(331)-oriented FeOsIrGe surface in F-43m, cubic | r²SCAN | specific surface energy: 1.83 J m⁻²
KYS2 in R-3m, rhombohedral | r2SCAN+rVV10, without spin-orbit coupling, over all directions | CBM effective mass: 0.57 m_e
Ga3Al2O6(AsO4) in R-3 | r2SCAN+rVV10 | magnetic moment per atom: 0.00 μB/atom
Sr2La2Bi3 in I213, cubic | r2SCAN+rVV10 | modulus of rigidity: 22 GPa | Young's modulus E: 56 GPa
Zr4PbB2N2 in P-6m2, hexagonal | GGA-PBEsol | computed Eg: 0.00 eV
NbCoAl in Cmcm, orthorhombic | r²SCAN | density ρ: 6.99 g/cm3 | energy relative to the most stable decomposition products: 77 meV atom⁻¹ | cohesive energy per atom: 5.29 eV/atom | D(EF): 0.71 per eV per atom
stibiotantalite (TaSbO4) | r²SCAN | computed Eg: 3.45 eV [experiment: band gap = 3.7 eV (powder, diffuse reflectance)]
Mg2HfTe4 in Cmmm, orthorhombic | r2SCAN+rVV10 | modulus of rigidity: 25 GPa | Young's modulus E: 63 GPa